Computed values

At the HSE level, FeNi₅ [P6̄2m, #189] shows an E_f of -0.11 eV per atom.

At the MACE-MPA-0 (machine-learned potential) level, Ag₂Al₂TeS₃ [C2, #5] shows an E_f of -0.64 eV per atom.

According to DSH, Pb2TiF8 [C2/m] has a calculated smallest valence-to-conduction band gap at the same k-point of 6.556 eV.

At the GGA-PBEsol level, Pb₄MgS₃Se₂ [I4mm, #107] (remark: without LO-TO splitting) shows a top zone-centre optical mode of 266 cm^-1.

At the GGA-PBEsol level, Zn₃SnO [Pm3̄m, #221] (remark: without LO-TO splitting) shows a top zone-centre optical mode of 250 cm^-1.

At the r²SCAN level, SrCaMo₂O₈ [I4̄, #82] shows a crystal density of 4.490 g/cm^3, an average nearest-neighbor distance ⟨d_NN⟩ of 1.898 Å, a unit cell dimension a of 5.323 Å, a unit cell dimension c of 11.68 Å, an average bond length from Ca to its 8 closest atoms of 2.497 Å and an average bond length from Sr to its 8 closest atoms of 2.559 Å.

At the r²SCAN level, GaAlPSb [Pmc2₁, #26] (constrained to the GaAlAsSb lattice) shows a lowest optical-branch frequency at the BZ center (negative for an imaginary mode) of 61.51 cm^-1.

At the QSGW level, wurtzite GaP [P63mc] (-2.25% biaxial strain in the (11-20) plane) shows a calculated bandgap of 1.93 eV. In the lab, GaP (P63mc) shows a band gap of 2.19 eV (nanostructure, film, 10 K, photoluminescence excitation).

According to r²SCAN, HP3-SiS₂ ((001) in-plane biaxial strain of +1.6%) has a lowest optical-branch frequency at the BZ center (negative for an imaginary mode) of 122.5 cm^-1, a lattice thermal conductivity at 300 K, averaged over x, y and z of 15.03 W/(m·K), a 300 K lattice thermal conductivity (LTC) transverse to the c axis of 13.97 W/(m·K), a κ_ph ∥ c at 300 K of 17.15 W/(m·K) and an average lattice thermal conductivity of the isotopically pure crystal at 300 K of 15.30 W/(m·K).

At the DFT-LDA level, Li₃POSe₃ [Cm, #8] shows an E_f of -1.18 eV per atom.

At the rVV10 level, Fe3PdC [Pm-3m] shows a net magnetization of 1.30 μ_B/atom.

According to r²SCAN, CuHfN2 [I41/amd] has a calculated bandgap of 0.00 eV.

According to LDA (VWN), cubic ReO₃ (+1.5% axial strain in the [111] direction) has an average DOS within approximately ±0.2 eV of the Fermi level of 0.220 states/eV per atom and a mean Fermi speed of 8.687 10⁵ m/s.

At the PET-MAD-S 1.6 (machine-learned potential) level, Na2YBiTe2Se2 [P2/m] shows an E_f of -1.26 eV per atom.

At the DFT-LDA level, Ga5P4Sb [Cm] shows an average electron effective mass of 0.24 m_0.

According to EAM (force field), Ag₂AuCu₂ [Cm, #8] (remark: doubtful: it relaxed to a cell whose proportions differ from the given one's by over 8%) has an aggregate shear-wave velocity V_S of 1.688 km s⁻¹ and a Debye temperature Θ_D from the average sound velocity of 229.2 K.

At the r²SCAN level, MgCd₂O₃ [P3m1, #156] shows a calculated smallest valence-to-conduction band gap at the same k-point of 0.661 eV.

According to r²SCAN, GaB4AsP3Sb [P1] (remark: doubtful) has an average electron effective mass of 0.31 m_0.

At the PET-OMAD-S (machine-learned potential) level, Hf4PtPd [P4/mmm] shows a second-order elastic constant C44 of 81.80 GPa, a Hill-averaged Poisson ratio of 0.339, a longitudinal sound velocity v_l (polycrystalline) of 3.718 km s⁻¹, an aggregate shear-wave velocity V_S of 1.833 km s⁻¹ and a Debye temperature Θ_D from the average sound velocity of 230.2 K.

At the TPSS level, Cs₂RbAgF₄ [Immm, #71] (remark: doubtful: it includes the strain energy of another functional's geometry) shows a formation energy referenced to the Immm phases of Cs₃AgF₄ and Rb₃AgF₄ of 15.27 meV per atom.

According to DFT-LDA, Nb₄Ir [I4/m, #87] has an average DOS within approximately ±0.2 eV of the Fermi level of 0.631 states/eV per atom.

According to GGA-PBEsol, cubic ScN ((110) in-plane biaxial strain of -3%) has a lowest optical-branch frequency at the BZ center (negative for an imaginary mode) of 298.1 cm^-1.

According to PBE0, ZrSi₅N₈ [F4̄3m, #216] has a G_VRH of 146.2 GPa, an isotropic Young's modulus in the Voigt–Reuss–Hill (VRH) scheme of 375.4 GPa, a maximum zone-centre vibrational frequency of the computational cell of 1096 cm^-1, a formation energy referenced to the Fd3̄m phases of Si₃N₄ and Zr₃N₄ of 196.2 meV per atom, a Hill-averaged Poisson ratio of 0.284 and a longitudinal sound velocity v_l (polycrystalline) of 10.40 km s⁻¹.

At the GGA-PBEsol level, TiIrZnCu [F4̄3m, #216] shows a calculated bandgap of 0.00 eV.

According to GGA-PBEsol, TaNb₂C₂ [Immm, #71] has a bulk elastic modulus of 249 GPa.

At the HISS level, Pb₃ZnSe₂Te₂ [Amm2, #38] shows a calculated smallest valence-to-conduction band gap at the same k-point of 1.132 eV and a direction-averaged hole mass m_h (harmonic mean) of 0.573 m_0.

According to SevenNet-l3i5 (machine-learned potential), K₂SrSiO₄ [I4̄2m, #121] has an E_f of -2.31 eV per atom.

At the r²SCAN level, In₂Al₂As₃Sb [R3m, #160] (+3% axial strain in the [11̄00] direction) shows a mean transverse strain ε_trans of -0.716 %.

At the r²SCAN level, ZrWTiN₂ [Cc, #9] shows a crystal density of 9.584 g/cm^3, an average nearest-neighbor distance ⟨d_NN⟩ of 2.107 Å, a unit cell dimension a of 9.067 Å, a b-axis lattice constant of 5.286 Å, a unit cell dimension c of 5.996 Å and a conventional unit cell angle β of 122.2 degrees.

According to PET-MAD-S 1.6 (machine-learned potential), Si-III has an atomic volume of 18.4 A^3/atom. As measured, Si (Ia-3) has a volume of 18.26 Å³/atom (diffraction).

According to MACE-MPA-0 (machine-learned potential), BeSnGe2P4 [I-4] (remark: without LO-TO splitting) has a top zone-centre optical mode of 509 cm^-1.

According to r²SCAN, GaBP₂ [P4̄m2, #115] (+1.6% axial strain along [100] at fixed cross-section) has an E_strained − E_unstrained of 3.002 meV per atom and a longitudinal stress in uniaxial tension (+) or compression (−) of 3.765 GPa.